DFT results

Calculations on Ga2AlAs3 (Imm2) with PET-MAD-S 1.6+D3(BJ) (machine-learned potential) yield a volume of 22 Å³ per atom. With LDA, we obtain for Ga<sub>2</sub>YN<sub>3</sub> (I-4m2) a volume of 13 Å³ per atom. With vdW-DF-C09, we obtain for Pt<sub>2</sub>Al<sub>3</sub> (P-3m1) a volume of 16 Å³ per atom. With GGA-PBE, we obtain for base-centered orthorhombic (BCO) nickel titanium a volume of 14 Å³ per atom. When TiNi (P21/m) is measured, the volume is 13.68 Å³/atom (diffraction). Calculations on defect chalcopyrite cadmium indium telluride (I-4) with GGA-PBEsol yield a volume of 35 Å³ per atom. When it is measured, the volume is 34.10 Å³/atom (diffraction). With Stillinger-Weber (force field), we obtain for CdHgS2 (P3m1) (at 4 GPa) a volume of 24 Å³ per atom. With LDA, we obtain for Li<sub>2</sub>AgPb (F-43m) a volume of 17 Å³ per atom. In experiments on it, the volume is 18.61 Å³/atom (diffraction). Calculations on α-tin (Fd-3m) (-1% uniaxial strain along [111]) with GGA-PBEsol yield a volume of 35 Å³ per atom. Experimentally, unstrained Sn (Fd-3m) has a volume of 34.19 Å³/atom (diffraction). With GGA-PBEsol, we obtain for Al<sub>3</sub>BN<sub>2</sub>P<sub>2</sub> (P-4m2) (+1.6% uniaxial strain along [001]) a volume of 13 Å³ per atom. Calculations on NaCl-type calcium sulphide (+1% uniaxial strain along [001]) with MACE-MPA-0+D3(BJ) (machine-learned potential) yield a volume of 23 Å³ per atom. In the lab, unstrained CaS (Fm-3m) shows a volume of 23.03 Å³/atom (diffraction). With GGA-PBEsol, we obtain for HfMoSi<sub>4</sub> (P4/mmm) a volume of 14 Å³ per atom. With BLYP, we obtain for B2 cobalt aluminide (+2.25% biaxial strain in the (111) plane) a volume of 12 Å³ per atom. Calculations on B1 table salt with PBE+D3(BJ) yield a volume of 22 Å³ per atom. Measurements on it find a volume of 22.43 Å³/atom (298 K, diffraction). With GGA-PBE, we obtain for ZrVC<sub>2</sub> (R-3m) a volume of 11 Å³ per atom. With PBE+D3, we obtain for BN (boron nitride) (F-43m) (+3% biaxial strain in the (001) plane) a volume of 6 Å³ per atom. In the lab, unstrained BN (F-43m) shows a volume of 5.91 Å³/atom (diffraction). Calculations on CuAu-ordered Ga<sub>0.5</sub>Al<sub>0.5</sub>N (+0.8% biaxial strain in the (001) plane) with PET-OMat-S (machine-learned potential) yield a volume of 11 Å³ per atom. With PET-OMat-S (machine-learned potential), we obtain for PbZn2S2Se (I-4m2) a volume of 26 Å³ per atom. Calculations on hexagonal-diamond germanium (P6<sub>3</sub>/mmc) with GGA-PBEsol yield a volume of 23 Å³ per atom. Experimentally, Ge (Fd-3m) has a volume of 22.64 Å³/atom (298 K, diffraction). With GGA-PBEsol, we obtain for half-Heusler HfNiSi a volume of 16 Å³ per atom. With MACE-MPA-0 (machine-learned potential), we obtain for RuVN<sub>2</sub> (P-6m2) a volume of 9 Å³ per atom. Calculations on InGaAlN<sub>3</sub> (P3m1) (-1.6% biaxial strain in the (0001) plane) with PET-MAD-S 1.6+D3(BJ) (machine-learned potential) yield a volume of 12 Å³ per atom. Calculations on TaW<sub>3</sub> (Pm-3m) with r²SCAN yield a volume of 17 Å³ per atom. Calculations on ordered Al<sub>0.5</sub>Ga<sub>0.5</sub>P (P-4m2) with LDA yield a volume of 20 Å³ per atom. With GGA-PBEsol, we obtain for delafossite copper indium oxide (R-3m) a volume of 14 Å³ per atom. In experiments on it, the volume is 13.60 Å³/atom (diffraction).